Computed values

Bi2Rh2O7 (Fd-3m), gap: HSE06, wavelength: 248, period: 100, width: 30, height: 150 by an index that was given by hand (remark: with an index that was given by hand) => wire-grid extinction ratio at 248 nm 65.6 dB, wire-grid transmittance at 248 nm 41 %, film's refractive index n at 248 nm 2.77, film's extinction coefficient k at 248 nm 1.61
WOI4 (I4/m, tetragonal), (120) face by r²SCAN => surface energy 0.07 J/m2
Lu2Sc3Ge3 (P63/mcm) by PBEsol => volume 20.8 Å³/atom
Y2CaS3 (P-3m1, trigonal) by r²SCAN => density 4.01 g/cm³, energy above competing phases -3 meV/atom, cohesive energy 5.53 eV/atom, states at Fermi level 0.30 per eV per atom
Nb3Cu (P4/nmm), (001) surface by r²SCAN => work function 4.63 eV
CoGaAl2 (Cmcm) by r²SCAN => energy of formation -0.23 eV/atom
Ga2PdLi (Fm-3m, cubic) by r²SCAN => volume 14.2 Å³/atom; vs experiment: volume 13.87 Å³/atom (diffraction)
cubic pyrochlore cadmium pyroniobate by r2SCANh => energy of formation -2.36 eV/atom
Cu3Mn3S8 (R-3m) by r²SCAN => density 4.30 g/cm³, energy above competing phases 23 meV/atom, cohesive energy 3.85 eV/atom, states at Fermi level 0.33 per eV per atom
Au3Y3Sb4 (I-43d, cubic) by r2SCAN+rVV10 => energy of formation -0.94 eV/atom
SnTiO3 (R3m, rhombohedral) by MPB, on r2SCAN+rVV10 with the gap of HSE06 => least pitch of two waveguides at 633 nm 630 nm
Sn4Sb2Te (R-3m, rhombohedral) by optB86b-vdW => net moment 0.00 μB/atom